Formula	Symmetry	Case	measured	Theory	Remark	Result
Ga3RuY3Ge2	P-62m, hexagonal	(10-10)-oriented surface, thickness t = 17.9 Å	-	GGA-PBEsol	-	workfunction 3.24 eV
Co2RhIrZr4	Amm2, orthorhombic	-	-	MACE-MPA-0 (machine-learned potential)	-	Voigt–Reuss–Hill shear modulus 41.56 GPa; Hill-averaged Young's modulus 113.3 GPa; highest Gamma-point phonon wavenumber of the calculated cell 196.1 cm-1; Zr2IrCo–Zr2RhCo mixing energy (Cmcm endmembers as reference) -0.256 meV/atom; Hill-averaged Poisson ratio 0.363; longitudinal sound speed in the polycrystalline material 4.597 km s⁻¹
Zn2Pd2Zr	-	(100) film, roughly 11 angstroms thick, using the ordered phase's crystallographic axes	-	r²SCAN	-	DOS within ~0.2 eV of E_F 0.669 states/eV per atom
Ru2TaTi	Cmmm, orthorhombic	neutral Ru-site vacancy (8-fold site), 24-atom cell, chemical potentials of the pure elements	-	AM05	doubtful: it includes the strain energy of another functional's geometry	ΔE_f 1.99 eV
NiIrSrSb2	P4/nmm, tetragonal	-	-	HSE	-	DOS within ~0.2 eV of E_F 0.366 states/eV per atom
Zn2SiO4	I-42d	Mo substituting for Zn, 1 in 16	-	GGA-PBEsol	-	net spin magnetisation per cell 3.926 Bohr magnetons
ZnNiIrBa	R3m, rhombohedral	Ga substitutional on Zn, 1 of 8 replaced	-	HISS	-	DOS within ~0.4 eV of E_F 0.382 states/eV per atom
Sr2Pt4NiSi3	P-4m2	Sn substituting for Si (5-fold site), 1 in 12	-	r²SCAN	-	DOS within ~0.4 eV of E_F 0.604 states/eV per atom
AuCo2Hf2	P4/mbm, tetragonal	(100)-oriented surface, thickness t = 3.5 Å	-	r²SCAN	-	surface energy per unit area 1.85 J/m²
PbZrO4	I4_1/a, tetragonal	-	-	GGA-PBEsol	-	elastic-constant Debye temperature T_D 316.6 K
Sr2OTe	Cmcm, orthorhombic	Sb substitutional on Te, 1 of 8 replaced	-	GGA-PBEsol	doubtful: the moment doesn't fit the electron count, so bands are partly filled on this k-mesh	net spin magnetisation per cell 0.834 Bohr magnetons; highest spin moment of any atom 0.389 Bohr magnetons
MgZn2O3	Pmn21	-	MgZn2O3 (alloy, P63mc): band gap = 3.99 eV (film, optical transmission)	r²SCAN	-	calculated smallest valence-to-conduction band gap at the same k-point 1.748 eV
Nb5Te4	I4/m, tetragonal	Ta substitutional on Nb (12-fold site), 1 of 15 replaced	-	optPBE-vdW	-	DOS within ~0.4 eV of E_F 0.659 states/eV per atom
h-gallium telluride	-	Au substitutional on Ga, 1 of 16 replaced	GaTe (P63/mmc): smallest direct gap = 1.45 eV (film, optical transmission)	HSE06+D3(BJ)	-	calculated widest band gap in the vicinity of the Fermi level 0.304 eV; calculated energy separation between the highest filled and lowest empty states 0.304 eV
Ta3Zr2Si4	P2_1/c, monoclinic	(010)-oriented surface, thickness t = 13.6 Å	-	GGA-PBEsol	-	surface energy per unit area 2.76 J/m²
SrS3	Aea2	(100) surface, 6.7 Å film	-	MS-B86bl	-	valence band maximum below the vacuum level 4.74 eV